Simulation summary

Ti (Fm-3m) by EAM (force field) => average volume per atom 17.9 Å^3/atom; vs lab value: Ti (P63/mmc): volume = 17.66 Å³/atom (diffraction)
Al4AsP3 (P-43m) by PET-OMAD-S (machine-learned potential) => K_0 78 GPa